Calculated properties

Within r2SCANh, mullite-type Bi2Fe4O9 is found to have a calculated band gap Eg of 3.02 eV. When it is measured, the band gap is 2.1 eV (approximate value). Within G0W0@r2SCAN, Cs2CdGe3S8 in P212121 (on the r2SCAN+rVV10 structure) is found to have a calculated band gap Eg of 4.10 eV. Experiment gives it a band gap of 3.38 eV (orthorhombic). Within r2SCANh, 1T-titanium disulfide is found to have a calculated band gap Eg of 0.73 eV. Measurements on TiS2 (P-3m1) find a band gap of 0.17 eV (1T). PtS (platinum(II) sulfide) in P42/mmc was studied in LAK, where its calculated band gap Eg equals 0.84 eV. In the lab, it shows an optical gap of 0.8 eV (tetragonal, B17, polycrystal). Within HISS, K2EuGeSe5 in P21/c (cell and ions relaxed in r2SCAN+rVV10) is found to have a calculated band gap Eg of 2.28 eV. In the lab, K2EuGeSe5 (P21/c) shows a band gap of 1.84 eV (monoclinic). ilmenite iron(II) titanate in R-3 was studied in r2SCANh, where its calculated band gap Eg equals 1.66 eV. Within G0W0@PBE, scheelite-type SrMoO4 in I41/a (on the r2SCAN structure) is found to have a calculated band gap Eg of 6.11 eV. Within HSE06, corrected for spin-orbit coupling, rhombohedral bismuth ferrite is found to have a calculated band gap Eg of 3.50 eV. Mg2GeSe4 in Pnma (using the r²SCAN-relaxed structure) was studied in DD-RSH-CAM with spin-orbit coupling, where its calculated band gap Eg equals 2.83 eV. Experiment gives it a band gap of 2.02 eV (orthorhombic, single crystal). orthorhombic potassium thioantimonate was studied in r2SCAN-L, where its calculated band gap Eg equals 2.43 eV. Within rev-vdW-DF2, Na5Al3F14 in P4/mnc is found to have a calculated band gap Eg of 6.66 eV. Within HISS, orthorhombic lanthanum indate (using the r²SCAN-relaxed structure) is found to have a calculated band gap Eg of 5.19 eV. Ba3Sr2Ti5O15 in C2/m was studied in revPBE, where its calculated band gap Eg equals 1.79 eV. When Ba0.6Sr0.4TiO3 (alloy, Pm-3m) is measured, the optical gap is 3.1 eV (ceramic, UV-vis absorption). Within LC-ωPBE, Ba2GdInSe5 in Cmc21 (cell and ions relaxed in r2SCAN+rVV10) is found to have a calculated band gap Eg of 6.63 eV. When it is measured, the band gap is 2.24 eV (diffuse reflectance). Within B3LYP, α-strontium metatantalate (using the r²SCAN-relaxed structure) is found to have a calculated band gap Eg of 5.18 eV. In the lab, SrTa2O6 (Pnma) shows a band gap of 4.4 eV (orthorhombic). Within PBE+D3, SbO2 (antimony tetroxide) in Pna21 is found to have a calculated band gap Eg of 2.06 eV. In experiments on it, the band gap is 3.26 eV (powder, UV-vis absorption at room temperature).